compound, space group, case, functional, remark, result, experimental value
Ti5Si, Cmmm, -, RPA@r²SCAN, -, formation energy -0.25 eV per atom, -
B3 MgTe, -, under 3 GPa, DFT-r2SCAN, -, volume 31.5 Å³ per atom, MgTe (P63mc) at ambient pressure: volume = 32.42 Å³/atom (diffraction)
PdCu2Te6, P-31m, -, DFT-r2SCAN, -, density of states within about 0.2 eV of the Fermi level 0.507 states/eV per atom, -
Cu2CdGeSe2Te2, P1, -, DFT-PBEsol, -, calculated band gap 0.00 eV, -
NbSiC2, P3m1, -, DFT-r2SCAN, -, density of states within about 0.4 eV of the Fermi level 0.368 states/eV per atom, -
SrCrSi4O10, P4/ncc, -, DFT-HSE06, -, formation energy -2.89 eV per atom, -
VWAs2, Pmc21, -, DFT-r2SCAN, -, volume 15.7 Å³ per atom, -
CuAgC4N6, Amm2, -, DFT-PBEsol, doubtful, hole mass (harmonic mean over directions) 3.220 m_e, -